Simulation summary

* K₂MgTiTe₄ (space group I4̄2m): PET-OMAD-S (machine-learned potential) formation energy -0.84 eV per atom
* BaSiSe₃ (space group C2/m): PBEsol formation energy -1.13 eV per atom
* Sr2SBr2 (space group R-3m): vdW-DF3-opt2 shear modulus (Hill average) 11.45 GPa, Young's modulus (Hill average) 29.08 GPa, elastic constant C11 51.15 GPa, elastic constant C12 14.07 GPa, elastic constant C13 11.70 GPa
* CaNi₃Al₂ (space group P6/mmm): LDA volume 14.3 Å³ per atom
* MgZn3Te4 (space group P-43m): evGW0@r2SCAN calculated smallest direct gap 2.698 eV; vs measured: MgZn3Te4 (alloy, F-43m): band gap = 2.4 eV (UV-vis-NIR transmittance)
* AuGaSe2 (space group P-4m2), on the lattice of AgGaSe2: SevenNet-l3i5 (machine-learned potential) lowest optical phonon at the zone centre (negative if imaginary) -35.44 cm⁻¹
* TaPd₂Al (space group P4/mmm), +2% biaxial strain in the (001) plane: HSE06 density of states within about 0.2 eV of the Fermi level 0.494 states/eV per atom, mean Fermi velocity 6.339 10⁵ m/s, energy relative to the unstrained cell 7.351 meV/atom, mean in-plane stress, positive in tension 4.039 GPa
* Mo₂Al (space group P6₃/mmc): TPSS volume 15.3 Å³ per atom
* Sc₂TiN₂ (space group Immm): PBEsol (remark: without LO-TO splitting) highest zone-center phonon 568 cm⁻¹
* MgNb₂Ni₃ (space group P4/mmm), -0.8% biaxial strain in the (001) plane: HSEsol volume 13.3 Å³ per atom
* Cd₃S₂Te (space group I4̄m2): LDA calculated band gap 0.46 eV
* cesium metaniobate (space group P4mm): PBEsol long-wavelength refractive index (mean over directions) 2.079, birefringence (extraordinary less ordinary index) -0.299